formula; space group; case; functional; remark; result; measured
LaYO3 (lanthanum yttriate); P-3m1, No. 164; (0001) in-plane biaxial strain of +1.2%; RPBE+SOC; -; volume 15.8 Å³/atom; -
niobium rhenium sulfide (NbReS4); P-6m2, No. 187; at p = 1.5 GPa; rev-vdW-DF2; -; volume 17.8 Å³/atom; -
intermetallic FeCo4; C2/m, No. 12; -; GGA-PBEsol; -; "lattice constant a 8.141 Å; lattice constant b 2.467 Å; lattice constant c 6.031 Å; density 9.171 g/cm³; mean distance to the nearest neighbour 2.432 Å; β of the conventional cell 119.3 °"; -
Ba10As5ClBr4; R-3m; -; AM05; -; mean electron mass 0.42 m_e; -
MAX-phase Ti2CGe; -; -; SCAN; -; calculated band gap 0.00 eV; band gap 0 eV (a metal, no gap)
FeGaO2Br2; -; two-dimensional structure; LDA; doubtful; electron affinity 6.09 eV; -
NaS (disodium disulfide); Pm-3m, No. 221; -; LDA; -; volume 17.8 Å³/atom; NaS (R-3m): volume 26.23 Å³/atom (diffraction)
intermetallic PbBi5; P-62m, No. 189; at p = 4.5 GPa; r²SCAN; doubtful; density of states within about 0.2 eV of the Fermi level 0.512 states/eV per atom; -
15R-zinc monosulfide; -; -; GGA-PBEsol; -; "lattice constant a 3.783 Å; lattice constant c 46.43 Å; density 4.217 g/cm³; mean distance to the nearest neighbour 2.318 Å; shortest distance from Zn to its first shell of neighbours 2.317 Å; longest distance from Zn to its first shell of neighbours 2.322 Å"; "a = 3.82, c = 46.8 Å (15R, hexagonal axes); ZnS (hexagonal, P63mc): density 4.087 g/cm³ (298 K)"
In2Ga2Sb3P; R3m; -1% biaxial strain in the (0001) plane; PET-OMat-S (machine-learned potential); -; "energy relative to the unstrained cell 1.804 meV/atom; mean in-plane stress, positive in tension -0.900 GPa"; -
magnesium aluminium oxide spinel; Fd-3m, No. 227; -; PBEsol+D3(BJ); doubtful: it includes the strain energy of another functional's geometry; energy of formation -3.08 eV/atom; formation enthalpy -2307.8 kJ/mol, or -3.417 eV/atom (spinel)
Ti3Mo3C2P4; P-3m1, No. 164; -; GGA-PBEsol; without LO-TO splitting; top optical phonon 571 cm-1; -
Ga3PAsSb; P3m1, No. 156; -; PET-OMAD-S (machine-learned potential); -; bulk modulus 62 GPa; -
ZrTi4N5; R-3m; -; GFN1-xTB (tight binding); -; "shear modulus (Hill average) 119.9 GPa; Young's modulus (Hill average) 307.7 GPa; elastic constant C11 407.7 GPa; elastic constant C12 165.3 GPa; elastic constant C13 146.9 GPa; elastic constant C33 391.7 GPa"; -
zinc-blende BP; F-43m; -3% uniaxial strain along [111]; r²SCAN; -; calculated band gap 1.08 eV; unstrained BP (F-43m): band gap 2.1 eV (indirect)
Li5PS4Cl2; Amm2, No. 38; (001) in-plane biaxial strain of -0.5%; r²SCAN; -; "longest distance from S to its first shell of neighbours 2.049 Å; strain normal to the (001) plane 0.379 %"; -
LuCuAsI; P3m1, No. 156; -; PET-OMat-S+D3(BJ) (machine-learned potential); -; volume 26.2 Å³/atom; -
WVS2Se2; P-6m2, No. 187; -; PBE+D3(BJ); -; energy of formation -0.76 eV/atom; -
ordered Ta0.2Nb0.8N; R-3m, No. 166; -; r²SCAN+rVV10; -; density of states within about 0.2 eV of the Fermi level 0.471 states/eV per atom; -
Sc3In2N5; I4/mmm; -2% biaxial strain in the (001) plane; revTPSS; -; "energy relative to the unstrained cell 14.17 meV/atom; mean in-plane stress, positive in tension -8.991 GPa"; -
2H-Si0.5Ge0.5; -; (11-20) in-plane biaxial strain of -1.2%; LAK; -; "energy relative to the unstrained cell 3.918 meV/atom; mean in-plane stress, positive in tension -2.509 GPa"; -
cesium potassium nickel fluoride (CsKNiF6); F-43m, No. 216; -; GGA-PBEsol; -; volume 17.4 Å³/atom; -
intermetallic Ni3Cu3Sn2; R3m, No. 160; -; MACE-MPA-0 (machine-learned potential); -; "elastic constant C11 210.0 GPa; elastic constant C12 114.2 GPa; elastic constant C13 80.82 GPa; elastic constant C33 239.6 GPa; elastic constant C44 19.76 GPa"; -
intermetallic NdNiAl4; Cmcm, No. 63; -; GGA-PBE; -; "lattice constant a 4.118 Å; lattice constant b 15.75 Å; lattice constant c 6.658 Å"; -